First-principles data

| Crystal | Symmetry | System | Functional | Remark | Result | experiment |
|---|---|---|---|---|---|---|
| Ba6Bi7O21 | R-3 | - | r2SCAN, for the best-conducting or the mean polarisation | - | energy of the lowest plasmon for the best-conducting or the mean polarisation 1.75 eV | - |
| YbW4C4 (120) | I4/m | - | r²SCAN | - | surface energy 2.4 J/m2 | - |
| PbSn2Po3 | I4/mmm | - | r2SCAN+rVV10 | - | net moment 0.0 μB/atom | - |
| Cs2ScRe(CN)6 | Fm-3m | (210) surface | r2SCAN+rVV10 | perhaps lowered by a distortion | surface energy 0.8 J/m2 | - |
| SrC3Br | P21/m | temperature: 700, phases: crystal | r²SCAN | - | volume of the crystal at 700 K, by ab initio dynamics 16.54 Å³ per atom | - |
| Sr3PbTe4 | Pm-3m | - | r2SCAN+rVV10 | - | shear modulus 23 GPa; Young's modulus 57 GPa | - |
| Pd5AgHg2 | P4/mmm | (001) surface | r²SCAN | - | work function 4.5 eV | - |
| Ag2AlBSe4 (103) | I-4 | - | r²SCAN | - | surface energy 0.4 J/m2 | - |
| CaNiCo2O6 | P-31m | - | DD-r2SCANH | - | excess of the least direct gap over the band gap by DD-r2SCANH 0.05 eV | - |
| Cu3Ge5P6 (211) | I-43m | - | r2SCAN+rVV10 | may be polar | surface energy 1.1 J/m2 | - |
| Pt2Te | Cmcm | - | r2SCAN+D4 | - | net moment 0.0 μB/atom | - |
| Si3N4 | P63/m | temperature: 300 | r²SCAN | - | lattice thermal conductivity in its best direction at 300 K by the Boltzmann equation in r2SCAN 263.98 W/(m K); mean lattice thermal conductivity with one isotope of each element at 300 K by the Boltzmann equation in r2SCAN 129.02 W/(m K); share of the heat-carrying phonons' scattering that is by four-phonon collisions at 300 K by the Boltzmann equation in r2SCAN 1.8 %; free path beyond which half of the heat is carried at 300 K by the Boltzmann equation in r2SCAN 231.5 nm; lattice thermal conductivity along a at 300 K by the Boltzmann equation in r2SCAN 51.31 W/(m K); lattice thermal conductivity along b at 300 K by the Boltzmann equation in r2SCAN 51.31 W/(m K) | Si3N4 (P63): thermal conductivity 69 W/(m K) (in the basal plane, 300 K, thermoreflectance microscopy) |
| Ag2Ni2Mn3FePd2(PO4)6 | C2 | temperature: 300 | Boltzmann equation in PET-OMat, on a structure that the potential relaxed and DFT didn't | without scattering by spins | mean lattice thermal conductivity at 300 K by the Boltzmann equation in a learned potential 1.11 W/(m K); lattice thermal conductivity in its best direction at 300 K by the Boltzmann equation in a learned potential 1.28 W/(m K); lattice thermal conductivity in its worst direction at 300 K by the Boltzmann equation in a learned potential 0.95 W/(m K); ratio of the best direction's lattice thermal conductivity to the worst's at 300 K by the Boltzmann equation in a learned potential 1.35; mean lattice thermal conductivity with one isotope of each element at 300 K by the Boltzmann equation in a learned potential 1.11 W/(m K); lattice thermal conductivity along a at 300 K by the Boltzmann equation in a learned potential 1.25 W/(m K) | - |
| Cs3Al3Ti4SiO16 | P-42m | - | r2SCAN, static, by perturbation theory | - | largest static d for like polarisations 4.39 pm/V; powder-averaged static d 3.21 pm/V | - |
| Ag2Cu4Ta2TeSe7 | Cm | - | r2SCAN+rVV10 with the gap of HSE06, with independent particles | - | film's extinction coefficient k at 193 nm 1.29 | - |
| SrCaNi2H6 | Fm-3m | - | PBEsol | - | density 4.65 g/cm³; energy above competing phases 10 meV/atom; states at Fermi level 0.19 per eV per atom | - |